Computed values

* HfSeTe in P3m1: r²SCAN+D3(BJ) calculated energy band gap 0.00 eV
* tetragonal TaVCo₂Sb₂ in P4̄m2: optB86b-vdW+SOC mean density of states in a window of roughly ±0.2 eV centred on EF 0.849 states/eV per atom, largest single-site spin moment (m_max) 1.766 μ_B, largest orbital moment magnitude on any atom 0.033 μ_B
* Cs4TlCl5 in I4, +2.4% uniaxial strain along [100]: SevenNet-l3i5+D3(BJ) (machine-learned potential) strain energy Es 1.130 meV atom⁻¹, σ_uniaxial (tensile > 0) 0.393 GPa
* Mg2LaZnP3 in P63/mmc: BEEF-vdW calculated smallest direct gap 1.378 eV
* orthorhombic Al₃BP₃Sb in Amm2: DFT (r2SCAN) lowest Γ-point phonon frequency excluding acoustic modes (imaginary reported as negative) 90.64 cm^-1, average lattice thermal conductivity at room temperature 52.18 W/(m K), Tr(κL)/3 at room temperature with zero isotopic mass variance 53.39 W/(m K)
* tetragonal NiCu₂ in I4/mmm, at the lattice parameters of NiAu₂: hybrid DFT (HSE06) (remark: without LO-TO splitting) highest Γ-point phonon frequency 141 cm^-1
* Cu2ZnSnS4 in I-42m, +1.5% uniaxial strain along [100]: r²SCAN+D3(BJ)-ATM average volume per atom 19.6 A^3/atom [measured: unstrained Cu2ZnSnS4 (I-4): volume = 20.02 Å³/atom (293 K, diffraction)]
* rhombohedral HfNb₃O₆ in R3̄: DFT-PBEsol (remark: doubtful) orientationally averaged electronic relative permittivity εr,∞ 7.046, polarization-averaged long-wavelength refractive index 2.655
* hexagonal BaNi₃Cu₂ in P6/mmm: LAK average volume per atom 16.4 A^3/atom
* monoclinic Sc₄SbTe₄ in C2/m, ε = -3% along [001], all other strain components zero: PET-MAD-S 1.6 (machine-learned potential) (remark: without LO-TO splitting) highest Γ-point phonon frequency 229 cm^-1
* HfRuI6 in P-31m, +0.75% biaxial strain in the (0001) plane: HSE06+D3 lowest Γ-point phonon frequency excluding acoustic modes (imaginary reported as negative) -32.89 cm^-1
* 3R-TaS₂, +2% biaxial (0001) strain at constant perpendicular cell length: MS-PBEl mean density of states in a window of roughly ±0.2 eV centred on EF 0.803 states/eV per atom, mean Fermi speed 2.503 10⁵ m/s
* orthorhombic Ni₃PdO₄ in Fmmm: DFT (r2SCAN) density 6.919 g/cm3, nearest-neighbor distance averaged over all atoms 1.889 angstrom, lattice parameter a 5.572 angstrom, length of lattice vector b 5.892 angstrom, cell parameter along the c axis 10.13 angstrom, mean bond length at the Pd site for 4-fold coordination 2.021 angstrom
* Cs2SrPb2Se2S2 in C2/m: DFT (LDA) (remark: doubtful) me* 0.33 m_e
* Ca4AsBiO in I4mm: M05-2X calculated energy band gap 4.40 eV
* monoclinic YScAl₂N₄ in C2/m: DFT (r2SCAN) average volume per atom 10.7 A^3/atom
* cubic Ru₄Hf₃Si in Im3̄m: PET-OMAD-S (machine-learned potential) ΔEf -0.75 eV/atom
* triclinic ordered CaBr₃.₅Cl₀.₅ in P1: PET-MAD-S 1.6 (machine-learned potential) speed of sound (shear waves, polycrystal) 1.550 km s⁻¹, Debye temperature from elastic wave velocities 163.7 K
* rhombohedral Pb₄SSe₂Te in R3m: PET-MAD-S 1.6 (machine-learned potential) Voigt–Reuss–Hill shear modulus 22.98 GPa, VRH-averaged elastic modulus E 59.27 GPa, elastic constant C11 76.04 GPa, elastic constant C12 26.72 GPa, elastic constant C13 37.95 GPa, elastic constant C33 64.97 GPa
* hexagonal FrScS₂ in P6₃/mmc: PET-MAD-S 1.6 (machine-learned potential) (remark: without LO-TO splitting) highest Γ-point phonon frequency 361 cm^-1
* Hg5Se4Te in R3m: PET-OMat-S (machine-learned potential) average volume per atom 32.0 A^3/atom
* orthorhombic NbCu₂ in Immm: DFT-PBEsol average volume per atom 13.5 A^3/atom
* rhombohedral Pb₂Zn₂Se₃Te in R3m: r²SCAN+rVV10 average volume per atom 30.8 A^3/atom
* monoclinic SnPbCd₂SeTe₃ in Pm: DFT (r2SCAN) me* 0.15 m_e